TiTa₂Bi (P4/nmm) by r²SCAN => B_0 57 GPa
(101) Pb₂InTe₂Br surface (P2₁/m) by r2SCAN+rVV10 => surface energy per unit area 0.3 J/m^2
TiSn₂O₆ (P-42₁m), point defect V_O by the study of a defect (r2SCAN, against HSE06's band edges, with one trapped carrier's self-interaction removed) => formation energy of V_O at midgap in the O-poor limit -0.73 eV
(0001) Cs₂BaO₂ surface (R-3m) by HSE06, as a correction to r2SCAN+rVV10 => ionisation energy calculated with HSE06 1.99 eV, EA (HSE06) -0.36 eV
(2-1-11) Ta₆BCN surface (P312) by r²SCAN => surface energy per unit area 2.6 J/m^2
zincblende ZnO by HSE06 => V/N 12 Å3/atom; vs experiment: ZnO (P63mc): volume = 11.90 Å³/atom (293 K, diffraction)
LuPt₇ (Fm-3m) by r²SCAN => B_0 232 GPa
(001) Ac₂MgHfTe₆ surface (P2₁/c) by r2SCAN+rVV10 => ionization energy 5.3 eV
(100) Li₂MgB₄C₄ surface (P2₁/m) by band alignment in G0W0 (on r2SCAN's bands) => ionization energy (G0W0) 2.69 eV, one-shot GW electron affinity at the most stable facet 1.23 eV
calcite-type ScBO₃, point defect Be_B by the study of a defect (r2SCAN, against HSE06's band edges, with one trapped carrier's self-interaction removed) => dopant E_form (mid-gap Fermi level) 0.52 eV
WMo₂BC (Cmcm), no spin by r²SCAN => heat of formation -0.2 eV atom⁻¹
Cs4TlPb2BiF12 (P21/m), (100) surface by r²SCAN => VBM depth below vacuum (semi-local functional) 4.75 eV, EA (semi-local DFT) 2.00 eV
GaSi₄C₄N (C2) by G0W0 with spin-orbit coupling => calculated E_g 2.8 eV
(10-11) TlTiSbO₆ surface (P312) by r²SCAN (remark: may be polar) => surface energy per unit area 0.9 J/m^2
Ni₃CuZn₄ (I4/mmm) by r²SCAN => V/N 12 Å3/atom
La₂CuCoO₆ (P2₁/c) by r²SCAN => V/N 12 Å3/atom
Sr₂Ni₂GeP (P2₁) by r²SCAN => V/N 21 Å3/atom
HfZrTiSi4SbSe (Cmcm) by r²SCAN => mass density 6.39 g/cm³, decomposition energy (negative if stable) 63 meV atom⁻¹, crystal binding energy relative to isolated atoms 5.21 eV atom⁻¹, DOS(E_F) 0.30 per eV per atom
(11-21) Hf₃CoIrCuInSb₂ surface (P3m1), no spin by r²SCAN (remark: may be polar) => surface energy per unit area 1.9 J/m^2
TaFeAs (F-43m) by r²SCAN => heat of formation -0.4 eV atom⁻¹
L12 TiIr₃ (Pm-3m) by r²SCAN => mass density 18.16 g/cm³, decomposition energy (negative if stable) -106 meV atom⁻¹, crystal binding energy relative to isolated atoms 7.30 eV atom⁻¹, DOS(E_F) 0.67 per eV per atom
KTl₃Zn₂B₄O₁₀ (P-1) by r²SCAN => heat of formation -2.0 eV atom⁻¹
Ba₅Ag₂As₂S (C2/m), neutral point defect V_Ag by r2SCAN+rVV10 => change in total supercell magnetisation on introducing a vacancy 1 μB
KMgP (P4/nmm) by HSE06 with spin-orbit coupling => offset of the lowest direct bandgap above the fundamental bandgap (HSE06 hybrid functional with spin–orbit interaction) 0.04 eV, E_g(HSE06) − E_g(HSE06+SOC) 0.02 eV
(111) Li₂Hg₃Cd₆SnTe₄Se₈ surface (P-4) by r2SCAN+rVV10 (remark: may be polar) => surface energy per unit area 0.5 J/m^2
Tl2WO4 (C2/m), (001) surface by r2SCAN+rVV10 (remark: perhaps lowered by a distortion) => surface energy per unit area 0.3 J/m^2
TiNb₃Al₈ (I4/mmm), point defect Hᵢ by r²SCAN => E_bind (single H interstitial) -0.32 eV, volume occupied by a single inserted H atom 2.2 Å^3, change in total magnetic moment of the cell on adding one H atom 0.00 μB
Ba₂₀Bi₃Sc₈O₂₈ (Pmmm) by r²SCAN => mass density 5.72 g/cm³, decomposition energy (negative if stable) 13 meV atom⁻¹, crystal binding energy relative to isolated atoms 5.70 eV atom⁻¹, DOS(E_F) 0.08 per eV per atom
Ti4Ge4AsTe3 (P4mm) by r²SCAN => net magnetic moment μ 0.0 μB per atom
LiCaZnAlO₄ (I-4) by HSE06 => net magnetic moment μ 0.0 μB per atom
Zn₂AlVN₄ (Pc), point defect Si_V by r2SCAN, against HSE06's band edges => donor CTL below the CB minimum 3.21 eV, defect acceptor level above the valence band edge 0.24 eV, deepest defect level measured from the nearest band edge 0.24 eV
La₂WO₆ (P2₁2₁2₁) by r2SCAN+U => heat of formation -3.3 eV atom⁻¹; vs experiment: La2WO6 (phase not stated): formation enthalpy = -2807 kJ/mol